Simulation summary

- Ga2NSb (P3m1): r²SCAN DOS within ~0.4 eV of E_F 0.260 states/eV per atom
- Y4MgZnS8 (F-43m), ε_[111] = +1.5%, uniaxial: r²SCAN computed minimum direct energy gap 1.581 eV
- ZrTiVN3 (P3m1), +1.6% strain along [1-100], no Poisson relaxation: LDA DOS within ~0.2 eV of E_F 0.530 states/eV per atom
- magnesium silicon nitride (R3m), +3% (0001) biaxial strain: GGA-PBE lowest zone-center optical phonon frequency (negative if imaginary) 212.8 cm^-1
- HfPd4AuZn2 (R-3m): PET-MAD-S 1.6 (machine-learned potential) E_f -0.54 eV per atom
- LuGe2 (Cmmm), +2% (100) biaxial strain: SevenNet-l3i5 (machine-learned potential) (remark: doubtful: it relaxed to a cell whose proportions differ from the given one's by over 8%) atomic volume 20.7 Å^3/atom
- MoSi2-type OsAl2, +0.8% (001) biaxial strain: GW (G0W0@PBE) computed energy gap 0.76 eV
- Zr3Co3Ge2Si (P-6): GGA-PBEsol ρ_calc 7.783 g/cm3, mean nearest-neighbour distance 2.516 Å, a-axis lattice constant 6.313 Å, c-axis lattice parameter 3.856 Å, average distance from the Zr site to its 15 nearest neighbors 2.955 Å
- TiTaSiGe (Pmm2), -1.6% (010) biaxial strain: PET-OMAD-S (machine-learned potential) atomic volume 15.4 Å^3/atom
- SnSiO4 (Ima2): GGA-PBE atomic volume 24.0 Å^3/atom
- Al2SeS (P-6m2): LDA average electron effective mass 0.48 mₑ
- MoP (P-6m2), -2.25% biaxial strain in the (0001) plane: rSCAN DOS within ~0.2 eV of E_F 0.341 states/eV per atom, avg. Fermi velocity v_F 6.863 10⁵ m/s, total energy per atom referenced to zero strain 18.14 meV/atom, average in-plane stress (tensile positive) -9.304 GPa
- nickel monoxide (R-3m), ε_[11-20] = +1.5%, uniaxial: PBE+U max. atomic spin moment m_s 1.711 μ_B; vs experimental value: unstrained NiO (rhombohedral, R-3m): ordered moment = 2 μB (for Ni, neutron diffraction)
- aluminium tantalate (C2/c), pressure: 3 GPa: GGA-PBE computed minimum direct energy gap 3.331 eV
- CaZnO2 (C2/m): GGA-PBEsol atomic volume 11.7 Å^3/atom
- GaSe (Fm-3m): r²SCAN atomic volume 20.4 Å^3/atom; vs experimental value: GaSe (P63/mmc): volume = 24.24 Å³/atom (diffraction)